According to DFT-r2SCAN, lithium niobate-type ZnGeO3 has an atomic volume of 9.5 Å³ per atom. At the r²SCAN+rVV10 level, TlLaSe3 (Pmmn) shows an atomic volume of 29.9 Å³ per atom. According to DFT-PBE, Pd3Tl2Se2 (R-3m) has an atomic volume of 22.0 Å³ per atom. At the DFT-r2SCAN level, Pd3Ga5Si (Imm2) shows an atomic volume of 16.9 Å³ per atom. According to r²SCAN+D4, Al2CF2 (P-3m1) has an atomic volume of 10.4 Å³ per atom. According to DFT-r2SCAN, NaSrZn2H2 (R3m) has an atomic volume of 18.5 Å³ per atom. At the DFT-r2SCAN level, SrCu2P2 (I4/mmm) shows an atomic volume of 16.7 Å³ per atom. At the r²SCAN+rVV10 level, In3AlSe5S (Pm) shows an atomic volume of 25.8 Å³ per atom. According to r²SCAN+rVV10, NaIO3 (Pnma) has an atomic volume of 14.3 Å³ per atom. In experiments on it, the volume is 14.94 Å³/atom (diffraction). According to r²SCAN+D4, (NO2)BrF6 (C2/m) has an atomic volume of 13.3 Å³ per atom. According to DFT-HSE06, RbAcO2 (R-3m) has an atomic volume of 21.4 Å³ per atom. According to DFT-PBEsol, La3Si3F2 (Cmcm) has an atomic volume of 20.2 Å³ per atom. According to DFT-r2SCAN, RhVO4 (Cmmm) has an atomic volume of 10.0 Å³ per atom. According to DFT-r2SCAN, NaSiO (P-3m1) has an atomic volume of 15.4 Å³ per atom. At the DFT-r2SCAN level, TiMoSn (Pnma) shows an atomic volume of 17.7 Å³ per atom. According to DFT-r2SCAN, KNbO3 (Pnma) has an atomic volume of 13.0 Å³ per atom. When KNbO3 (P4mm) is measured, the volume is 12.98 Å³/atom (diffraction). According to DFT-HSE06, NaAlS2 (R-3m) has an atomic volume of 17.9 Å³ per atom. According to DFT-r2SCAN, Pd2ZnAl (P4/mmm) has an atomic volume of 14.1 Å³ per atom. According to DFT-r2SCAN, MgSnP2 (Pmc2_1) has an atomic volume of 25.0 Å³ per atom. At the r²SCAN+rVV10 level, Sr2NH (R-3m) shows an atomic volume of 19.5 Å³ per atom. According to optB86b-vdW, SbSeCl (Pnma) has an atomic volume of 27.2 Å³ per atom. At the DFT-r2SCAN level, LuF3 (Pm-3m) shows an atomic volume of 19.4 Å³ per atom. At the r²SCAN+rVV10 level, Cd2ZrF8·6H2O (C2/c) shows an atomic volume of 9.4 Å³ per atom. According to DFT-HSE06, Li5Cd2O4 (P2/c) has an atomic volume of 11.2 Å³ per atom.